Al4 Ge1 O8 (No. 115), temperature: 300 by r²SCAN => r2SCAN Boltzmann-transport lattice thermal conductivity κ_l along the best-conducting direction at 300 K 33.50 W/(m K), isotopically pure average lattice thermal conductivity at 300 K (r2SCAN, BTE) 33.67 W/(m K), τ_4ph⁻¹/τ_tot⁻¹ for heat-carrying modes (r2SCAN-BTE, T = 300 K) 1.8 %, thermal-conductivity-weighted median phonon mean free path at 300 K from r2SCAN BTE calculations 130.0 nm, lattice thermal conductivity along the a axis at 300 K from the Boltzmann transport equation with r2SCAN 33.50 W/(m K), κ_L along b at 300 K (r2SCAN, phonon BTE) 33.50 W/(m K)
SnGe6Si (I-42m) by r²SCAN => modulus of rigidity (G) 51 GPa, Young's modulus 124 GPa
As1 Sb1 Se1 Te2 (No. 160) by r2SCAN+rVV10 => atomic volume 29 Å³ per atom
cubic GeSe by r2SCAN+rVV10 => ΔH_f -0.2 eV per atom [lab value: GeSe (Pnma): formation enthalpy -50.3 kJ/mol (298.15 K)]
B1 Br3 Mo8 S16 (No. 155), carriers: electrons, per-atom: 0.05 by r²SCAN => r2SCAN-calculated critical temperature for superconductivity at an electron doping level of 0.05 per atom 30.2 K, r2SCAN superconducting transition temperature from anisotropic theory with 0.05 added electrons per atom 28.0 K, r2SCAN electron-phonon coupling constant λ at a doping of 0.05 electrons per atom 2.61, r2SCAN logarithmically averaged phonon energy ħω_log with 0.05 added electrons per atom 12.4 meV
Ge3SiO8 (Pmmm) by r²SCAN => modulus of rigidity (G) 164 GPa, Young's modulus 408 GPa
NbO2 (niobium oxide) (No. 14), (11-1)-oriented surface by r2SCAN+rVV10 => surface energy per unit area 1.4 J/m2
Si1 Te4 Tl2 Zn1 (No. 121), temperature: 600, bands: hse06, carriers: holes, doping: 19 by perturbation theory (r2SCAN) => ε_∞ (AMSET input) 10.5
ScTaB4 (scandium tantalum boride) (No. 71) by r²SCAN => net magnetization 0.0 μB per atom
intermetallic NbW2(103) surface (No. 139) by r²SCAN => electron work function 4.7 eV
half-Heusler ZrCoSb, temperature: 300 by r²SCAN => r2SCAN Boltzmann-transport lattice thermal conductivity κ_l along the best-conducting direction at 300 K 26.31 W/(m K), isotopically pure average lattice thermal conductivity at 300 K (r2SCAN, BTE) 27.84 W/(m K), τ_4ph⁻¹/τ_tot⁻¹ for heat-carrying modes (r2SCAN-BTE, T = 300 K) 5.0 %, thermal-conductivity-weighted median phonon mean free path at 300 K from r2SCAN BTE calculations 43.4 nm, lattice thermal conductivity along the a axis at 300 K from the Boltzmann transport equation with r2SCAN 26.31 W/(m K), κ_L along b at 300 K (r2SCAN, phonon BTE) 26.31 W/(m K) [lab value: thermal conductivity 15.13 W/(m K) (polycrystal, 300 K, less the electrons' part, laser flash)]
Ba4HfTi3O12 (I4mm), (100) surface by r²SCAN => surface energy per unit area 1.5 J/m2
Dy2LuPbB (dysprosium lutetium lead boride) (No. 123), (100)-oriented surface by r²SCAN => surface energy per unit area 1.1 J/m2
BaYbF4 (barium ytterbium fluoride) (No. 141) by HSE => calculated electronic band gap 2.2 eV
orthorhombic Co2P(001) surface by r²SCAN => electron work function 4.7 eV
B1 C2 Li3 (No. 164) by r²SCAN => middle principal plasma frequency normalised by the highest 1, flat-surface absorptance averaged over the solar spectrum 47 %, daylight transmittance at a film thickness of 10 nm 76 %, localised surface plasmon Q factor (−ε_1/ε_2) for 633 nm light 1.63, reflectivity at 633 nm 59 %, difference in %R between polarizations (λ = 633 nm) 67 points